Calculated properties

Crystal, Symmetry, System, Functional, Remark, Result, expt.
Mo₅Zr₃, No. 229, -, SevenNet-l3i5 (machine-learned potential), -, formation energy 0.0 eV/atom, -
TaPd2Au, R-3m, -, LDA, -, density of states within about 0.2 eV of the Fermi level 0.671 states/eV per atom; mean Fermi velocity 5.480 10⁵ m/s, -
AgF₅Mg₂, No. 63, -, PBEsol, -, elastic Debye temperature 364.1 K, -
Cu2GeTe3, Fdd2, -, r2SCAN, -, density of states within about 0.4 eV of the Fermi level 0.216 states/eV per atom; energy relative to the Cc structure 1.94 meV/atom, -
AuAg2In4, C2/m, -, PET-OMAD-S (machine-learned potential), -, lowest optical phonon at the zone centre (negative if imaginary) 47.22 cm⁻¹, -
Ga₃Y, No. 139, -, HSE06, doubtful: it includes the strain energy of another functional's geometry, formation energy -0.5 eV/atom, -
Hf₃S₇SeSn, No. 156, -, r²SCAN+D3(BJ), -, shear modulus (Hill average) 25.92 GPa; Young's modulus (Hill average) 63.37 GPa; elastic constant C11 147.1 GPa; elastic constant C12 30.71 GPa; elastic constant C13 8.98 GPa, -
Sc₄Se, No. 64, -, TM, -, formation energy -0.5 eV/atom, -
Ba₅S₆Sn, No. 12, -3% isotropic strain within the (100) plane, AM05, -, theoretical band gap 1.9 eV, -
Au₂Cd₂ScY, No. 123, -1.5% isotropic strain within the (110) plane, PBEsol, -, "density of states within about 0.2 eV of the Fermi level 0.450 states/eV per atom; energy relative to the unstrained cell 6.070 meV/atom; mean in-plane stress, positive in tension -3.190 GPa", -
Nb₃Se₈V, No. 187, -, rVV10, -, elastic constant C13 15.95 GPa; elastic constant C33 49.80 GPa; elastic constant C44 11.73 GPa; largest spin moment on one atom 0.991 μB; Poisson's ratio (Hill average) 0.270, -
Cs₂Cu₂Te₄Zr, No. 1, -, SG4, -, electron effective mass 1.55 m_e, -
CoNi₄, No. 139, fixed RhNi₄ cell, r²SCAN+rVV10, -, magnetic moment 1.0 μB/atom, -
C₁₂H₆Se₆, No. 15, -, rVV10, -, volume 15 Å³/atom, "volume 16.01 Å³/atom (295 K, diffraction)"
C₆H₁₀Te₆, No. 5, at a pressure of 6 GPa, r²SCAN+D4, -, density of states within about 0.4 eV of the Fermi level 0.150 states/eV per atom, -
CrSn2, Fddd, -, r2SCAN, -, density of states within about 0.4 eV of the Fermi level 0.700 states/eV per atom, -